When orthorhombic Ti2Cr (Cmcm) (at 4 GPa) is calculated with r2SCAN meta-GGA, the electronic DOS in a window of about ±0.2 eV centered on the Fermi energy is 1.282 states/eV per atom.
When InPbS3 (P-31m) is calculated with DFT-LDA (remark: doubtful: it includes the strain energy of another functional's geometry), the formation energy per atom is -0.33 eV per atom.
We ran DFT (PBEsol) on Ta2MoSi6 (C222) and found that its electronic DOS in a window of about ±0.2 eV centered on the Fermi energy is 0.321 states/eV per atom, its Voigt–Reuss–Hill shear modulus is 152.5 GPa, its Young's modulus E in the Hill approximation is 366.2 GPa, its Hill-averaged Poisson ratio is 0.200, its longitudinal acoustic velocity (polycrystalline average) is 7.016 km/s and its speed of sound (shear waves, polycrystal) is 4.294 km/s.
When hexagonal WVRh6 (P-6m2) is calculated with HSE12, the calculated E_gap is 0.00 eV.
We ran r2SCAN meta-GGA on orthorhombic LaNbO4 (lanthanum niobate) (Cmc21) and found that its formation energy per atom is -3.39 eV per atom.
We ran GW (G₀W₀@HSE06) on W2CrSe4Te2 (P3m1) (remark: not the ground state; doubtful: the differences between the cells may be largely numerical noise or rounding) and found that its calculated E_gap is 0.83 eV.
We ran PET-MAD-S 1.6 (machine-learned potential) on K2ThSnS4 (P2/m) (remark: without LO-TO splitting) and found that its highest-frequency Γ mode without LO–TO splitting is 297 cm-1.
We ran LAK on trigonal Zr3S4Te2 (P3m1) ((0001) plane strained biaxially by -3%, remaining dimensions unchanged) and found that its calculated E_gap is 0.00 eV.
We ran DFT (PBEsol) on NiAu2In4 (R-3m) (on the lattice of PdAu2In4) and found that its lowest zone-center optical phonon frequency (negative if imaginary) is 50.72 cm-1.
When AlAs (F-43m) is measured, the volume is 22.67 Å³/atom (diffraction). When AlAs (aluminum arsenide) is calculated with GFN1-xTB (tight binding), the volume is 21.7 Å³/atom.
We ran r2SCAN meta-GGA on tetragonal BaSrSbF (P4/nmm) and found that its lowest zone-center optical phonon frequency (negative if imaginary) is 31.07 cm-1, its mean high-frequency relative permittivity is 5.905 and its zero-frequency electronic refractive index (directional average) is 2.430.
We ran r2SCAN meta-GGA on tetragonal K2MgGeO4 (I-4) and found that its mean high-frequency relative permittivity is 2.660, its zero-frequency electronic refractive index (directional average) is 1.631 and its birefringence (ne − no) is -0.011.
We ran HSE06 hybrid DFT on cubic YTiPtPd (F-43m) (at the lattice parameters of YScPtPd) and found that its electronic DOS in a window of about ±0.2 eV centered on the Fermi energy is 0.771 states/eV per atom and its Fermi-surface average of vF is 4.103 10⁵ m/s.
When monoclinic Ga4TeSe2S (Pm) is calculated with MS2 (remark: doubtful: it includes the strain energy of another functional's geometry), the formation energy per atom is -0.53 eV per atom.
When Te4O4Se3S (Cm) is calculated with HSE06+D3(BJ), the calculated E_gap is 1.90 eV.
We ran DFT (PBEsol) on B4PAsSb2 (R3m) (+1% uniaxial strain along [11-20]) and found that its volume is 15.2 Å³/atom.
When tetragonal Ti3Pt4 (I4/mmm) (under uniaxial strain of +1.6% in the [100] direction) is calculated with r2SCAN meta-GGA (remark: without LO-TO splitting), the highest-frequency Γ mode without LO–TO splitting is 271 cm-1.
In experiments on KN3 (I4/mcm), the volume is 16.62 Å³/atom (diffraction). When tetragonal KN3 (potassium azide) (P4/mmm) is calculated with MS0, the volume is 17.5 Å³/atom.
We ran PET-MAD-S 1.6 (machine-learned potential) on rhombohedral In3Al2P2Sb3 (R3m) and found that its volume is 28.7 Å³/atom.
We ran PET-OMat-S+D3(BJ) (machine-learned potential) on BeZn3S3Se (R3m) and found that its compression modulus is 77 GPa.
When orthorhombic Mg3Te2Se (Immm) is calculated with r²SCAN50, the calculated E_gap is 3.30 eV.
When TiCuB (P-3m1) is calculated with HSE06 hybrid DFT, the calculated E_gap is 0.00 eV.
When tetragonal Pt4Pd6LiCu (I4/mmm) is calculated with r2SCAN meta-GGA, the electronic DOS in a window of about ±0.4 eV centered on the Fermi energy is 1.234 states/eV per atom.
When orthorhombic WMoIrCo (Pmmm) ((001) biaxial strain, ε = -1.2%) is calculated with r2SCAN meta-GGA, the first-shell Co bond distance (max.) is 2.699 Å and the out-of-plane strain normal to (001) is 0.986 %.
We ran HSE06 hybrid DFT on hexagonal Sr2NiCuSb2 (P-6m2) ((0001) biaxial strain, ε = +2.4%) and found that its lowest zone-center optical phonon frequency (negative if imaginary) is 60.09 cm-1.
When hcp Co (P63/mmc) is calculated with HSE06 hybrid DFT (remark: doubtful: it relaxed to a cell whose proportions differ from the given one's by over 8%; without LO-TO splitting), the highest-frequency Γ mode without LO–TO splitting is 259 cm-1.
When Cu2O (cubic, Pn-3m) is measured, the formation enthalpy is -168.6 kJ/mol. When Cu2O (Fd-3m) is calculated with HSE06 hybrid DFT (remark: doubtful: it includes the strain energy of another functional's geometry), the formation energy per atom is -0.42 eV per atom.
When L12 VNi3 is calculated with PBEsol+DMFT, the largest persistent d-electron local moment in the paramagnet is 1.007 μB, the instantaneous d-shell moment (maximum over sites) is 2.086 μB and the quasiparticle mass enhancement factor m*/mb is 1.741.
When Ag2AlGaSSe3 (P1) is calculated with rev-vdW-DF2 (remark: doubtful: it includes the strain energy of another functional's geometry), the formation energy per atom is -0.55 eV per atom.
When tetragonal BaCu2AlS4 (I-42m) is calculated with vdW-DF-C09, the electronic DOS in a window of about ±0.2 eV centered on the Fermi energy is 0.448 states/eV per atom.
We ran AM05 on rhombohedral RbTlSe (R3m) (remark: doubtful: it includes the strain energy of another functional's geometry) and found that its formation energy per atom is -0.69 eV per atom.
We ran mBEEF on orthorhombic In4P2NSb (Pmm2) (remark: doubtful: it includes the strain energy of another functional's geometry) and found that its formation energy per atom is -0.07 eV per atom.